DFT results

## FK (space group Fm3̄m, no. 225), (0 0 1) facet, 13.5 Å film
PBE0@PBE results
calculated minimum vertical band gap: 7.778 eV
expt.: bulk FK (Fm-3m): band gap = 10.8 eV

## CdI2-type PtSe₂, two-dimensional crystal, 1 layer
LDA (VWN) results
calculated minimum vertical band gap: 1.487 eV

## MgO, (1 1 0) facet, 9.0 Å film
PBE results
calculated minimum vertical band gap: 2.033 eV
expt.: bulk MgO (rock salt, Fm-3m): band gap = 7.7 eV

## zircon-type BiO₄V, (1 1 0) facet, 10.3 Å film
PBEsol results
calculated minimum vertical band gap: 2.523 eV

## O₂Si, thin (010)-oriented layer, about 9 Å thick, with Se for the outermost O
HSE06 results
calculated minimum vertical band gap: 1.731 eV

## ordered Mg₀.₅Zn₀.₅Se (space group R3m, no. 160), (112̄0) facet, 4.1 Å film
PBE0@PBE results
calculated minimum vertical band gap: 4.426 eV

## Bi₂SSe₂ (space group R3̄m, no. 166), two-dimensional crystal, 2 layers
PBE+D3(BJ) results
calculated minimum vertical band gap: 0.541 eV

## thortveitite-type Ge₂In₂O₇, (1 1 0) facet, 10.6 Å film
HSE06 results
calculated minimum vertical band gap: 3.337 eV
expt.: bulk Ge2In2O7 (C2/m): band gap = 4.43 eV

## GaAl2P3 (space group P3m1)
AM05 results
calculated minimum vertical band gap: 2.031 eV

## 1T-S₂Sn, two-dimensional crystal, 4 layers
PBE+D3(BJ) results
calculated minimum vertical band gap: 1.677 eV
expt.: bulk S2Sn (CdI2 type (C6), P-3m1): smallest direct gap = 2.88 eV (direct transition, optical absorption)

## Sb₂Te₃ (space group R3̄m, no. 166), two-dimensional crystal, 2 layers
PBEsol+D3(BJ) results
calculated minimum vertical band gap: 0.441 eV

## Pb₃S₂Se (space group Immm, no. 71), (0 0 1) facet, 12.7 Å film
PBEsol results
calculated minimum vertical band gap: 0.903 eV

## ordered Si₀.₅Ge₀.₅ (space group Pmma, no. 51)
HSEsol results
calculated minimum vertical band gap: 1.110 eV

## Ge4S3Se5 (space group C2)
PBE results
calculated minimum vertical band gap: 1.909 eV

## CdSeTeZn (space group P3m1, no. 156), (112̄0) facet, 4.3 Å film
PBEsol results
calculated minimum vertical band gap: 2.397 eV

## wurtzite AlSb, (112̄0) facet, 8.7 Å film
r2SCAN results
calculated minimum vertical band gap: 1.496 eV
expt.: bulk AlSb (sphalerite, F-43m): smallest direct gap = 2.38 eV

## Ag₂Cl₅Na₃ (space group R3̄m, no. 166), (112̄0) facet, 6.1 Å film
PBE results
calculated minimum vertical band gap: 2.464 eV

## ordered AlAs₀.₇₅Sb₀.₂₅ (space group R3m, no. 160)
HSE06 results
calculated minimum vertical band gap: 1.380 eV

## GaNbO4 (space group Cmmm)
PBE results
calculated minimum vertical band gap: 1.565 eV

## N₂OSi₂, thin (110)-oriented layer, about 14 Å thick, with As for the outermost N
HSE06@PBE results
calculated minimum vertical band gap: 2.268 eV

## BiGa₂In₂P₃ (space group Cm, no. 8), (0 1 0) facet, 10.2 Å film
PBEsol results
calculated minimum vertical band gap: 0.772 eV

## MgN₂Si, thin (110)-oriented layer, about 10 Å thick (on the ordered crystal's own axes), with Hg for the outermost Mg
HSE06@PBE results
calculated minimum vertical band gap: 3.594 eV

## CdSb-type AsZn, (0 1 0) facet, 7.3 Å film
HSE06@PBE results
calculated minimum vertical band gap: 1.752 eV

## BiI₃ (space group P3̄1m, no. 162), two-dimensional crystal, 2 layers
HSE06 results
calculated minimum vertical band gap: 3.096 eV
expt.: bulk BiI3 (R-3): smallest direct gap = 1.96 eV (single crystal, spectroscopic ellipsometry)